First-principles data

- hcp Nb (P6$_3$/mmc): PET-MAD-S 1.6 (machine-learned potential) volume 18.7 Å³/atom; vs measured: Nb (Im-3m): volume 18.56 Å³/atom (diffraction)
- ordered MoS$_{1.5}$Te$_{0.5}$ (P3m1): PBE+D3(BJ) volume 18.7 Å³/atom
- Mg5S4Te (I-4m2): GGA-PBE volume 25.0 Å³/atom
- Cu, +0.8% axial strain in the [110] direction: GGA-PBEsol volume 11.3 Å³/atom; vs measured: unstrained Cu (Fm-3m): volume 11.81 Å³/atom (diffraction)
- ordered Sn$_{0.375}$Ge$_{0.375}$Si$_{0.25}$ (Pmm2), -1% axial strain in the [010] direction: PET-OMAD-S (machine-learned potential) volume 26.1 Å³/atom
- BiRu$_2$AsO$_6$ (R3): rev-vdW-DF2 volume 12.1 Å³/atom
- Sr$_3$HfTiO$_7$ (I4mm), +0.75% axial strain in the [001] direction: GGA-PBEsol volume 13.7 Å³/atom
- NaBaGaF6 (P312): PET-MAD-S 1.6 (machine-learned potential) volume 16.1 Å³/atom
- CaCu$_3$Zn$_2$ (Cmmm): WC volume 15.4 Å³/atom
- Ba$_2$ZnTeO$_6$ (Fm$\bar{3}$m): r²SCAN volume 13.5 Å³/atom
- In$_3$AlGa$_2$N$_6$ (P31m), -3% axial strain in the [0001] direction: GFN1-xTB (tight binding) volume 14.7 Å³/atom
- vacancy-ordered double perovskite Cs$_2$SnCl$_6$ (Fm$\bar{3}$m): r²SCAN volume 32.0 Å³/atom; vs measured: volume 30.97 Å³/atom (diffraction)
- CuSe (P4/nmm), -2.25% axial strain in the [100] direction: PBE+D3(BJ) volume 17.9 Å³/atom; vs measured: unstrained CuSe (P63/mmc): volume 19.31 Å³/atom (diffraction)
- V2CoNiSi8 (R3m), +1% biaxial strain in the (0001) plane: PET-MAD-S 1.6 (machine-learned potential) volume 14.0 Å³/atom
- WC-type NbN (P$\bar{6}$m2), biaxially strained by +1% in the (0001) plane: GGA-PBE volume 11.1 Å³/atom; vs measured: unstrained NbN (P-6m2): volume 10.44 Å³/atom (diffraction)
- La$_3$FeAl$_2$O$_9$ (P$\bar{3}$m1): CHGNet 0.3.0 (machine-learned potential) volume 11.5 Å³/atom